optB88-vdW predicts that a substitutional phosphorus impurity at the nitrogen site (P_N) in magnesium hafnium nitride (MgHfN2) (R-3m) (1 out of 14) has a calculated largest eigenvalue gap in the neighborhood of the Fermi level of 0.944 eV and a calculated energy gap between occupied and unoccupied states of 0.944 eV.
As measured, undoped MgSiO3 (enstatite, Pbca) has a band gap of 8.8 eV (300 K, normal-incidence specular reflectance). GGA-PBEsol gives a substitutional tantalum impurity at the magnesium site (Ta_Mg) in bridgmanite (MgSiO3) (Pnma) (1 out of 8) (remark: doubtful: the moment doesn't fit the electron count, so bands are partly filled on this k-mesh) a calculated largest eigenvalue gap in the neighborhood of the Fermi level of 5.052 eV and a calculated energy gap between occupied and unoccupied states of 0.000 eV.
In the lab, undoped Zn2SiO4 (willemite, R-3) shows a band gap of 5.4 eV. r²SCAN gives C substituting for Si in Zn2SiO4 (I-42d) (1 in 8) a calculated largest eigenvalue gap in the neighborhood of the Fermi level of 3.319 eV and a calculated energy gap between occupied and unoccupied states of 3.319 eV.
rVV10 gives ScAs3S6 (P21/m) a calculated largest eigenvalue gap in the neighborhood of the Fermi level of 0.653 eV and a calculated energy gap between occupied and unoccupied states of 0.653 eV.
r2SCAN+D4 gives the neutral gallium vacancy (V_Ga) (site 1 of 3) in Ga3BN3P (P3m1) (supercell of 32 atoms) (remark: doubtful: the moment doesn't fit the electron count, so bands are partly filled on this k-mesh) a calculated largest eigenvalue gap in the neighborhood of the Fermi level of 0.590 eV and a calculated energy gap between occupied and unoccupied states of 0.000 eV.
HSE12 gives 2H-CuAlO2 a calculated largest eigenvalue gap in the neighborhood of the Fermi level of 4.041 eV and a calculated energy gap between occupied and unoccupied states of 4.041 eV.
HSE predicts that a substitutional strontium impurity at the sodium site (Sr_Na) (site 1 of 2) in KNa2SbCl6 (R3) (1 out of 8) has a calculated largest eigenvalue gap in the neighborhood of the Fermi level of 3.682 eV, a calculated energy gap between occupied and unoccupied states of 0.000 eV, a total magnetic moment per cell of 1 μ_B and a highest spin moment of any atom of 0.134 μ_B.
HSE gives a substitutional germanium impurity at the aluminum site (Ge_Al) (site 1 of 2) in scandium aluminum nitride (ScAlN2) (P3m1) (1 out of 8) a calculated largest eigenvalue gap in the neighborhood of the Fermi level of 3.985 eV and a calculated energy gap between occupied and unoccupied states of 0.000 eV.
Experimentally, undoped TiS2 (C6 (CdI2 type), P-3m1) has an optical gap of 0.7 eV (298 K, near-stoichiometric, slightly Ti-rich). DD-PBE0 gives the neutral titanium vacancy (V_Ti) in titanium sulfide (TiS2) (I4/m) (supercell of 36 atoms) a calculated largest eigenvalue gap in the neighborhood of the Fermi level of 1.073 eV and a calculated energy gap between occupied and unoccupied states of 1.073 eV.
HSE predicts that the neutral carbon vacancy (V_C) in monoclinic BaCO3 (supercell of 40 atoms) has a calculated largest eigenvalue gap in the neighborhood of the Fermi level of 4.708 eV and a calculated energy gap between occupied and unoccupied states of 4.708 eV.
TM gives In4AlP4Sb (Imm2) a calculated largest eigenvalue gap in the neighborhood of the Fermi level of 0.485 eV and a calculated energy gap between occupied and unoccupied states of 0.485 eV.
MS-PBEl gives neutral antisite magnesium on the tin sublattice (Mg_Sn) in magnesium gallium tin nitride (MgGa2SnN4) (Pm) (supercell of 32 atoms) (remark: doubtful: the moment doesn't fit the electron count, so bands are partly filled on this k-mesh) a calculated largest eigenvalue gap in the neighborhood of the Fermi level of 0.884 eV and a calculated energy gap between occupied and unoccupied states of 0.000 eV.
HSE predicts that a substitutional tin impurity at the silicon site (Sn_Si) (site 13 of 13) in Ge2Si13C (Cm) (1 out of 39) has a calculated largest eigenvalue gap in the neighborhood of the Fermi level of 0.393 eV and a calculated energy gap between occupied and unoccupied states of 0.393 eV.
LDA gives a neutral La vacancy in BaMgLa2O5 (Immm) (45-atom cell) a calculated largest eigenvalue gap in the neighborhood of the Fermi level of 2.565 eV and a calculated energy gap between occupied and unoccupied states of 0.000 eV.
HSE predicts that a substitutional aluminum impurity at the silicon site (Al_Si) (site 4 of 4) in HfSi2C3 (P3m1) (dopant: Al, 25%) (remark: doubtful) has a calculated largest eigenvalue gap in the neighborhood of the Fermi level of 0.711 eV, a total magnetic moment per cell of 0.120 μ_B and a highest spin moment of any atom of 0.054 μ_B.
r2SCANh predicts that neutral antisite cadmium on the mercury sublattice (Cd_Hg) (next to 1 Se and 3 Te) in Cd4Hg2SeTe5 (P3m1) (supercell of 36 atoms) has a calculated largest eigenvalue gap in the neighborhood of the Fermi level of 0.867 eV and a calculated energy gap between occupied and unoccupied states of 0.867 eV.
HSE predicts that the neutral boron vacancy (V_B) in BSiPN4 (R3) (supercell of 56 atoms) has a calculated largest eigenvalue gap in the neighborhood of the Fermi level of 3.692 eV, a calculated energy gap between occupied and unoccupied states of 1.103 eV, a total magnetic moment per cell of 3 μ_B and a highest spin moment of any atom of 0.527 μ_B.
LAK gives InAl4PAs4 (Imm2) a calculated largest eigenvalue gap in the neighborhood of the Fermi level of 1.991 eV and a calculated energy gap between occupied and unoccupied states of 1.991 eV.
HSE predicts that a substitutional selenium impurity at the oxygen site (Se_O) (site 1 of 3) in potassium vanadium oxide (K4V2O7) (C2/m) (dopant: Se, 3.57%) has a calculated largest eigenvalue gap in the neighborhood of the Fermi level of 4.165 eV and a calculated energy gap between occupied and unoccupied states of 4.165 eV.
HSE predicts that Pt substituting for Ir in Ca2IrNiO6 (C2/m) (1 in 4) has a calculated largest eigenvalue gap in the neighborhood of the Fermi level of 0.333 eV, a calculated energy gap between occupied and unoccupied states of 0.173 eV, a total magnetic moment per cell of 13 μ_B and a highest spin moment of any atom of 1.748 μ_B.
HSE predicts that a substitutional zinc impurity at the bismuth site (Zn_Bi) in rhombohedral Ba2BiSbO6 (1 out of 4) has a calculated largest eigenvalue gap in the neighborhood of the Fermi level of 2.485 eV and a calculated energy gap between occupied and unoccupied states of 0.000 eV.
Measurements on TiO2 (Pbcn) find a band gap of 3.18 eV (powder, nanostructure, valence-loss EELS and UV-VIS diffuse reflectance). HSE predicts that Ge substituting for Ti in TiO2-II (Pbcn) (1 in 8) has a calculated largest eigenvalue gap in the neighborhood of the Fermi level of 3.936 eV and a calculated energy gap between occupied and unoccupied states of 3.936 eV.
PBE0 gives the neutral hydrogen vacancy (V_H) (site 1 of 3) in CsB3H8 (Cmcm) (supercell of 72 atoms) (remark: doubtful) a calculated largest eigenvalue gap in the neighborhood of the Fermi level of 2.688 eV.
HSE gives a substitutional rubidium impurity at the barium site (Rb_Ba) (11-fold site) in Ba2SiSe4 (P21/m) (dopant: Rb, 25%) a calculated largest eigenvalue gap in the neighborhood of the Fermi level of 2.115 eV and a calculated energy gap between occupied and unoccupied states of 0.000 eV.
In the lab, Cs2Hg3Se4 (Ibam) shows a band gap of 2.6 eV. r²SCAN predicts that Cs2Hg3Se4 (C2/m) has a calculated largest eigenvalue gap in the neighborhood of the Fermi level of 1.612 eV and a calculated energy gap between occupied and unoccupied states of 1.612 eV.
HSE gives a substitutional sulfur impurity at the oxygen site (S_O) (next to 1 Ge and 2 Zr) in Zr2TiGeO8 (Cmmm) (1 out of 32) a calculated largest eigenvalue gap in the neighborhood of the Fermi level of 2.392 eV and a calculated energy gap between occupied and unoccupied states of 2.392 eV.
GGA-PBEsol predicts that CsRbAg2ZrTe4 (P2) has a calculated largest eigenvalue gap in the neighborhood of the Fermi level of 1.255 eV and a calculated energy gap between occupied and unoccupied states of 1.255 eV.
HSE predicts that the neutral oxygen vacancy (V_O) (site 1 of 3) in strontium gadolinium oxide (Sr3Gd4O9) (R3) (supercell of 32 atoms) has a calculated largest eigenvalue gap in the neighborhood of the Fermi level of 2.755 eV, a calculated energy gap between occupied and unoccupied states of 0.894 eV, a total magnetic moment per cell of 56 μ_B and a highest spin moment of any atom of 6.934 μ_B.
optB88-vdW predicts that Ba substituting for Cs (site 2 of 2) in Cs2GeSe4 (C2/m) (1 in 12) has a calculated largest eigenvalue gap in the neighborhood of the Fermi level of 1.290 eV and a calculated energy gap between occupied and unoccupied states of 0.000 eV.
HSE predicts that the neutral selenium vacancy (V_Se) (next to 4 Hg) in Hg3Zn3S4Se2 (Cm) (supercell of 36 atoms) has a calculated largest eigenvalue gap in the neighborhood of the Fermi level of 2.042 eV and a calculated energy gap between occupied and unoccupied states of 2.042 eV.
B3PW91 predicts that Ag4BC23F20 (Imm2) has a calculated largest eigenvalue gap in the neighborhood of the Fermi level of 2.335 eV, a calculated energy gap between occupied and unoccupied states of 1.634 eV and a highest spin moment of any atom of 0.190 μ_B.
SCAN+rVV10 predicts that a substitutional barium impurity at the yttrium site (Ba_Y) in yttrium rhodium hydride (YRhH6) (R-3m) (1 out of 4) has a calculated largest eigenvalue gap in the neighborhood of the Fermi level of 1.470 eV and a calculated energy gap between occupied and unoccupied states of 0.000 eV.